Computed values

[PBE] rocksalt scandium nitride: Poisson's ratio (Hill average) = 0.189, longitudinal speed of sound in a polycrystal = 9.840 km/s, transverse speed of sound in a polycrystal = 6.093 km/s, elastic Debye temperature = 887.9 K [experiment: Debye temperature 721 K]
[PBEsol] cubic niobium nitride: Poisson's ratio (Hill average) = 0.321, longitudinal speed of sound in a polycrystal = 7.830 km/s, transverse speed of sound in a polycrystal = 4.022 km/s, elastic Debye temperature = 612.6 K [experiment: Poisson's ratio 0.26 (sound velocity), Debye temperature 363 K (calorimetric, heat capacity); NbN (hexagonal epsilon-NbN, P63/mmc): longitudinal speed of sound 8.77 km/s (ceramic, 300 K, ultrasonic interferometry), transverse speed of sound 4.91 km/s (ceramic, 300 K, ultrasonic interferometry)]
[rev-vdW-DF2] rocksalt lead selenide: Poisson's ratio (Hill average) = 0.260, longitudinal speed of sound in a polycrystal = 3.307 km/s, transverse speed of sound in a polycrystal = 1.883 km/s, elastic Debye temperature = 202.0 K [experiment: Poisson's ratio 0.29 (300 K, from measured sound speeds, ultrasonic pulse-echo), longitudinal speed of sound 3200 m/s (300 K, ultrasonic pulse-echo), transverse speed of sound 1750 m/s (300 K, ultrasonic pulse-echo), Debye temperature 156 K (0 K)]
[PBEsol] cubic Laves phase Au₂Na: Poisson's ratio (Hill average) = 0.340, longitudinal speed of sound in a polycrystal = 3.332 km/s, transverse speed of sound in a polycrystal = 1.643 km/s, elastic Debye temperature = 203.1 K
[PBEsol] Cu (Fm-3m): Poisson's ratio (Hill average) = 0.343, longitudinal speed of sound in a polycrystal = 5.171 km/s, transverse speed of sound in a polycrystal = 2.531 km/s, elastic Debye temperature = 376.2 K [experiment: Poisson's ratio 0.35 (fcc), longitudinal speed of sound 5010 m/s (298 K, rolled), transverse speed of sound 2.3 km/s (rolled), Debye temperature 315 K (fcc, 298 K)]
[PBE] δ-vanadium nitride: Poisson's ratio (Hill average) = 0.282, longitudinal speed of sound in a polycrystal = 9.277 km/s, transverse speed of sound in a polycrystal = 5.115 km/s, elastic Debye temperature = 823.8 K [experiment: Debye temperature 527 K (NaCl type, 298 K, diffraction, X-ray Debye-Waller factors); VN (Fm-3m): Poisson's ratio 0.256 (film, VRH average of measured elastic constants)]
[PBEsol] rock-salt SrS (Fm-3m): Poisson's ratio (Hill average) = 0.233, longitudinal speed of sound in a polycrystal = 5.167 km/s, transverse speed of sound in a polycrystal = 3.049 km/s, elastic Debye temperature = 336.5 K
[TPSS] BaI2 (Fm-3m): Poisson's ratio (Hill average) = 0.326, longitudinal speed of sound in a polycrystal = 2.561 km/s, transverse speed of sound in a polycrystal = 1.301 km/s, elastic Debye temperature = 119.3 K